Pt2Ni2CuRu3 (Fmmm) was studied in PBEsol, where its bulk modulus equals 277 GPa.

Nb2C (niobium hemicarbide) (P-3m1, No. 164) (uniaxial strain ε = -3.6% along [0001]) was studied in CHGNet 0.3.0 (machine-learned potential), where its lowest Γ-point phonon frequency excluding acoustic modes (imaginary reported as negative) equals 50.78 cm^-1.

Hg3 Mg2 Se3 Te2 (R3m, No. 160) (-1.5% (0001) biaxial strain) was studied in PET-OMAD-S+D3(BJ) (machine-learned potential), where its mean atomic volume equals 28.6 Å³ per atom.

Within HSE06+D3(BJ), Pt1 S6 Sn1 Ti1 (R3, No. 146) is found to have a conduction-band effective mass of 1.10 m_0.

ZnO2 (Pa-3) (+1% biaxial strain in the (110) plane, other dimensions held) was studied in PBEsol, where its strain energy Es equals 2.117 meV atom⁻¹ and its avg. in-plane stress (+ = tension) equals 3.446 GPa.

Nb4C3N (Fmm2) was studied in OFR2, where its mean atomic volume equals 11.3 Å³ per atom.

Within PBEsol+SOC, Ba2TaS2Se2 (I4/mmm) is found to have a density of states N(E) averaged over approximately EF ± 0.2 eV of 0.474 states/eV per atom.

ordered Ba0.5Ca0.5Se (P6_3/mmc, No. 194) was studied in SCAN, where its ΔEf equals -2.26 eV/atom.

Within optB88-vdW, Cl3 Ge1 (R-3, No. 148) (in the SiCl3 lattice) is found to have a lowest Γ-point phonon frequency excluding acoustic modes (imaginary reported as negative) of 45.23 cm^-1.

Within r2SCAN+D3(BJ), 1T-hafnium(IV) selenide (P-3m1, No. 164) (pressurized to 1 GPa) is found to have a volume change of -2.943 %.

Within MGGAC, Ca1 La1 Pd1 Zn2 (Imm2, No. 44) (+2.4% (100) biaxial strain) is found to have a density of states N(E) averaged over approximately EF ± 0.2 eV of 0.710 states/eV per atom.

Cu2PtAl3 (Cmmm) was studied in PBEsol (remark: without LO-TO splitting), where its highest phonon wavenumber at q = 0 (without LO–TO splitting) equals 350 cm^-1.

Pb1 Se1 Sn1 Te3 Zn2 (Pm, No. 6) was studied in HSE06, where its mean atomic volume equals 31.4 Å³ per atom.

CoAsS4 (C2/m) was studied in HSE06, where its computed minimum direct energy gap equals 1.145 eV and its hole effective mass mh* harmonically averaged over directions equals 0.702 m_0.

Within PBEsol, Sr2NiCuP2 (P-6m2) is found to have a Hill-averaged Poisson ratio of 0.252, a longitudinal acoustic velocity (polycrystalline average) of 5.352 km s⁻¹, a vt (polycrystal) of 3.082 km s⁻¹ and a Debye temperature from elastic constants of 377.4 K.

Ni1 Sn2 (I4/mcm, No. 140) was studied in PBEsol, where its mean atomic volume equals 18.5 Å³ per atom.

ordered Sc0.5In0.5N (R-3m, No. 166) was studied in PET-OMAD-S (machine-learned potential), where its stiffness matrix element C44 equals 82.28 GPa, its Hill-averaged Poisson ratio equals 0.258, its longitudinal acoustic velocity (polycrystalline average) equals 6.919 km s⁻¹, its vt (polycrystal) equals 3.951 km s⁻¹ and its Debye temperature from elastic constants equals 573.5 K.

When InLiSn (F-43m) is measured, the volume is 24.80 Å³/atom (diffraction). Within r²SCAN, InLiSn (F-43m) is found to have a mean atomic volume of 22.8 Å³ per atom.

Ge2N2O (Cmc21) (-1% uniaxial strain along [010]) was studied in PBEsol (remark: without LO-TO splitting), where its highest phonon wavenumber at q = 0 (without LO–TO splitting) equals 881 cm^-1.

Hg3SSe2 (P3m1) (at 8 GPa) was studied in r²SCAN (remark: without LO-TO splitting), where its highest phonon wavenumber at q = 0 (without LO–TO splitting) equals 312 cm^-1.

In1 Ir1 S1 (Pmn2_1, No. 31) was studied in MS2, where its mean atomic volume equals 18.1 Å³ per atom.

Cs1 O1 Rb1 (F-43m, No. 216) was studied in RS-DDH, where its computed VBM–CBM gap equals 3.41 eV.

Ga1 Pd2 Ta1 (P4/mmm, No. 123) was studied in MACE-MPA-0 (machine-learned potential), where its stiffness matrix element C44 equals 81.40 GPa, its Hill-averaged Poisson ratio equals 0.344, its longitudinal acoustic velocity (polycrystalline average) equals 4.468 km s⁻¹, its vt (polycrystal) equals 2.182 km s⁻¹ and its Debye temperature from elastic constants equals 292.0 K.

Ga2 Ge2 O7 (C2/m, No. 12) was studied in SevenNet-0 (machine-learned potential) (remark: without LO-TO splitting), where its highest phonon wavenumber at q = 0 (without LO–TO splitting) equals 1007 cm^-1.

Co1 In2 (P4/mmm, No. 123) was studied in BEEF-vdW, where its bulk modulus equals 81 GPa.

Al2 As3 Ga1 (P3m1, No. 156) (-2% (10-10) biaxial strain) was studied in r²SCAN (remark: without LO-TO splitting), where its highest phonon wavenumber at q = 0 (without LO–TO splitting) equals 392 cm^-1.

Within PBE0+SOC, Ge3SnS2Se2 (Cmmm) is found to have a mean atomic volume of 22.3 Å³ per atom.

Within MACE-MPA-0 (machine-learned potential), Br2 Cl2 Mg1 Rb2 (I4/mmm, No. 139) is found to have a ΔEf of -1.94 eV/atom.

As1 Nb1 S1 (Immm, No. 71) (+3% strain along [001], no Poisson relaxation) was studied in HSE06, where its computed VBM–CBM gap equals 0.00 eV.

RuCuAl2 (Fm-3m) was studied in PBEsol, where its density of states N(E) averaged over approximately EF ± 0.2 eV equals 0.399 states/eV per atom, its Fermi velocity averaged over the Fermi surface equals 6.894 10⁵ m/s, its isotropic shear modulus μ (Hill approximation) equals 56.02 GPa, its Young's modulus E in the Hill approximation equals 152.0 GPa, its stiffness matrix element C11 equals 201.1 GPa and its stiffness matrix element C12 equals 163.9 GPa.

K3O4Br (I4/mmm) was studied in PBEsol, where its ΔEf equals -1.02 eV/atom.

Within Hartree-Fock, Cd2 Hg2 S2 Se1 Te1 (Pm, No. 6) (uniaxial strain ε = +1% along [010]) is found to have a mean atomic volume of 31.2 Å³ per atom.